{"formula": "InGaPAs", "sg": "Pmm2", "xc": "PBEsol", "transverse speed of sound in a polycrystal [km/s]": 2.691, "elastic Debye temperature [K]": 309.3}
{"formula": "ZnBaCO₃F₂", "sg": "P6₃/m, No. 176", "case": "ε_biax = -3% in the (101̄0) plane", "xc": "PBEsol", "lattice constant c [Å]": 9.480, "density [g/cm³]": 5.220, "mean distance to the nearest neighbour [Å]": 1.736, "shortest distance from Zn to its first shell of neighbours [Å]": 1.995, "longest distance from Zn to its first shell of neighbours [Å]": 2.027, "strain normal to the (10-10) plane [%]": 2.681, "experiment": "unstrained ZnBaCO3F2 (P63/m): a = 4.852, c = 9.854 Å (diffraction)"}
{"formula": "Hf₂WZrN₄", "sg": "P3̄m1, No. 164", "xc": "PBE", "calculated band gap [eV]": 0.00}
{"formula": "AlNiCuTi", "sg": "P4mm, No. 99", "xc": "PBEsol", "lowest optical phonon at the zone centre (negative if imaginary) [cm⁻¹]": 148.7}
{"formula": "TaNbCN", "sg": "P3m1", "case": "+0.75% uniaxial strain along [0001]", "xc": "PBEsol", "volume [Å³ per atom]": 13.3}
{"formula": "ReMo₃S₈", "sg": "Imm2, No. 44", "case": "at 3 GPa", "xc": "revTPSS", "density of states within about 0.4 eV of the Fermi level [states/eV per atom]": 0.238}
{"formula": "Ge7Se6Te", "sg": "C2/m", "xc": "LDA", "volume [Å³ per atom]": 21.6}
{"formula": "Zn₃YPAs₂", "sg": "P6̄m2, No. 187", "xc": "LDA", "remark": "without LO-TO splitting", "highest zone-center phonon [cm⁻¹]": 393}